Calculated properties

Measurements on Mg0.5Zn0.5O (alloy, P63mc) find a band gap of 4.5 eV (film).
Q: What does GW (G0W0@PBE) give for ordered Mg0.5Zn0.5O [No. 122] (+1% biaxial strain in the (100) plane)?
A: The calculated smallest direct gap is 3.800 eV.

As measured, LaZnPO (P4/nmm) has a band gap of 1.5 eV (approximate).
Task: estimate the r²SCAN0 result for LaZnPO [P4/nmm].
Answer: calculated smallest direct gap 2.388 eV

In experiments on unstrained AgInS2 (chalcopyrite, I-42d), the band gap is 1.9 eV.
Task: estimate the rev-vdW-DF2 result for silver indium sulfide [No. 122] (on the lattice of AgInSe2) (remark: doubtful: the gap is so narrow that the bands may be crossed or inverted).
Answer: calculated smallest direct gap 0.112 eV

Task: estimate the HSE result for Al2InGaO6 [No. 164].
Answer: calculated smallest direct gap 4.544 eV

In experiments on unstrained Ba2YNbO6 (Fm-3m), the band gap is 3.8 eV (powder, diffuse reflectance).
Task: estimate the HSE06@PBE result for Ba2YNbO6 [Fm-3m] (+2% biaxial strain in the (111) plane).
Answer: calculated smallest direct gap 4.684 eV

Q: What does HSE give for an ultrathin sheet of AsSbSeTe2?
A: The calculated smallest direct gap is 1.187 eV.

Task: estimate the HSE result for Ag2LiScCl6 [No. 225].
Answer: calculated smallest direct gap 3.165 eV

Task: estimate the LDA result for tetragonal perovskite lead titanate (+0.8% biaxial strain in the (001) plane).
Answer: calculated smallest direct gap 1.642 eV

Q: What does mBJ give for Mg3ZnGe2O8 [R-3m] (on the lattice of Mg3ZnSi2O8)?
A: The calculated smallest direct gap is 4.555 eV.

Q: What does LDA give for Ba2CaTi3O9 [No. 123] (+1.5% biaxial strain in the (001) plane)?
A: The calculated smallest direct gap is 1.866 eV.

Q: What does GGA-PBEsol give for Ge2SnN4 [No. 160]?
A: The calculated smallest direct gap is 1.006 eV.

Q: What does PBEsol0 give for AlInGa2S6 [R3]?
A: The calculated smallest direct gap is 2.999 eV.

Q: What does HSE give for lead metasilicate [No. 221] (+4.5% shear strain between [001] and [110])?
A: The calculated smallest direct gap is 4.266 eV.

Q: What does HSE06@PBE give for K4PbO4 [No. 2]?
A: The calculated smallest direct gap is 3.285 eV.

Q: What does LDA give for In2AlP2Sb [No. 119] (-0.75% biaxial strain in the (001) plane) (remark: doubtful: the gap is so narrow that the bands may be crossed or inverted)?
A: The calculated smallest direct gap is 0.087 eV.

Task: estimate the r²SCAN+D3(BJ) result for Li2CuClBr2 [No. 156].
Answer: calculated smallest direct gap 2.808 eV